AuO2 in Cmcm, -0.8% uniaxial strain along [100] / PBE+D3(BJ) / V/N 13.9 A^3/atom
AgPt7 in Fm-3m / GFN1-xTB (tight binding) (remark: without LO-TO splitting) / maximum zone-center phonon frequency (no LO-TO splitting) 181 cm^-1
In3Ga3S2Se4 in Cm, -2% uniaxial strain along [100] / SevenNet-0+D3(BJ) (machine-learned potential) / V/N 26.0 A^3/atom
In in I4/mmm, -1.5% biaxial strain in the (001) plane / PET-OMAD-S (machine-learned potential) / V/N 25.5 A^3/atom [experimental value: unstrained In (I4/mmm): volume 26.02 Å³/atom (diffraction)]
Al2CS in No. 166 / DFT (PBEsol) / ρ 3.397 g/cm^3 / average nearest-neighbour interatomic distance 2.206 Å / a-axis length 3.185 Å / c-axis lattice parameter 16.36 Å / ⟨d⟩ from the Al site to its 3 NNs 2.107 Å
cinnabar-type mercury(II) telluride, +1% isotropic strain within the (0001) plane / DFT (r2SCAN) / V/N 33.3 A^3/atom [experimental value: unstrained HgTe (F-43m): volume 33.85 Å³/atom (diffraction)]
SnGe3HfSiN8 in No. 6, ε_[100] = +1.5%, uniaxial / DFT-LDA (remark: doubtful: the differences between the cells may be largely numerical noise or rounding) / hole conductivity effective mass (directional harmonic mean) 1.549 mₑ
double perovskite Ba2CoWO6 / PET-OMat-S (machine-learned potential) / V/N 13.9 A^3/atom [experimental value: volume 13.33 Å³/atom (diffraction)]
Sc3BSn in No. 221 / PET-MAD-S 1.6 (machine-learned potential) / V/N 20.0 A^3/atom [experimental value: volume 19.10 Å³/atom (diffraction)]
LaTiSc2O6 in No. 164 / SevenNet-0 (machine-learned potential) / frequency of the lowest Γ-point optical mode (negative values denote imaginary frequencies) -135.1 cm^-1
Ti2C in R-3m / DFT (PBEsol) / V/N 12.8 A^3/atom
Na2SnPbI6 in P4/mmm / PET-OMAD-S (machine-learned potential) / frequency of the lowest Γ-point optical mode (negative values denote imaginary frequencies) -85.12 cm^-1
CuAu-ordered copper indium selenide, external pressure of 2 GPa / PET-MAD-S 1.6 (machine-learned potential) / K0 68 GPa [experimental value: CuInSe2 (I-42d) at ambient pressure: bulk modulus 72 GPa (X-ray diffraction in a diamond anvil cell)]
Mn (elemental manganese) in No. 225 / DFT (r2SCAN) / K0 291 GPa [experimental value: Mn (α, I-43m): bulk modulus 120 GPa]
GeScSb3S7 in No. 156 / optB86b-vdW (remark: doubtful: it includes the strain energy of another functional's geometry) / ΔHf -0.71 eV/atom
Ag2HgSnSe4 in I-42m / hybrid DFT (HSE06) / calculated band gap 0.33 eV